Mg7CuPb4 in Imm2, No. 44, middle one of the dopant pairs
functional: HSE06
remark: doubtful: it includes the strain energy of another functional's geometry
interaction energy of the pair (negative for attraction): 0.129 eV

La6Au3Cd2Cu10Sn9 in C2, middle pair
functional: r²SCAN+SOC
density of states within about 0.4 eV of the Fermi level: 0.402 states/eV per atom

Pt3Ni5 in Cmmm, No. 65
functional: r2SCAN
lattice constant a: 7.201 Å
lattice constant b: 7.465 Å
lattice constant c: 3.734 Å

Ag2Al in Cm, (010) surface, 5.8 Å film
functional: HSE06
work function: 4.20 eV

MnRuNiGa in F-43m, No. 216
functional: HISS
volume: 13.0 Å³/atom

Li2MgSi in F-43m, No. 216, neutral Li vacancy (V_{Li}) (next to 4 Li and 4 Mg), 64-atom supercell
functional: MVS
largest spin moment on one atom: 0.025 μB

Pt2B in P6_3/mmc, No. 194, Pt-site Ir (Ir_{Pt}), sublattice concentration 1/16
functional: PET-OMat-S (machine-learned potential)
substitution energy: 0.27 eV

Sc5TiAs6 in C2/m, (010) surface, 11.4 Å film
functional: r²SCAN+SOC
density of states within about 0.2 eV of the Fermi level: 0.314 states/eV per atom

Sn4GeSi9 in Cm, No. 8, neutral O at an interstitial site (O_{i}), 42-atom supercell
functional: OFR2
remark: doubtful: a reported test of magnetic order or of stability may not show what is said of it
density of states within about 0.4 eV of the Fermi level: 0.122 states/eV per atom

Sc8TeSe7 in C2/m, No. 12
functional: PBEsol
density of states within about 0.4 eV of the Fermi level: 0.536 states/eV per atom
energy of mixing from ScTe and ScSe in the P63/mmc structure: 24.53 meV/atom

2H-tungsten disulphide, neutral Ar at an interstitial site (Ar_{i}), 24-atom supercell
functional: r²SCAN+D3(BJ)
largest shift of a host atom: 0.366 Å

monoclinic dibarium titanate, Ti-site Er (Er_{Ti}), sublattice concentration 1/4
functional: PBEsol
lattice constant a: 6.079 Å
lattice constant b: 7.570 Å
lattice constant c: 12.12 Å
mean distance from the doped site to its 4 nearest neighbours: 2.071 Å
change in volume per atom: 0.840 %

Ti2NbSi6 in C222, No. 21, neutral Si vacancy (V_{Si}) (14-fold site), 36-atom supercell
functional: HSE06
density of states within about 0.4 eV of the Fermi level: 0.312 states/eV per atom

BV2 in P-3m1
functional: PBEsol
density of states within about 0.4 eV of the Fermi level: 0.746 states/eV per atom

NiPt in P2/m, No. 10
functional: BEEF-vdW
density of states within about 0.4 eV of the Fermi level: 1.414 states/eV per atom
spin polarisation near the Fermi level: -46.86 %
largest spin moment on one atom: 0.765 μB
measured: Ni0.5Pt0.5 (alloy, Fm-3m): ordered moment 0.28 μB (for Ni, magnetic diffuse neutron scattering)

CdZn3Se2Te2 in Cm, (010) surface, 10.5 Å film
functional: MACE-MPA-0 (machine-learned potential)
surface energy: 0.19 J/m2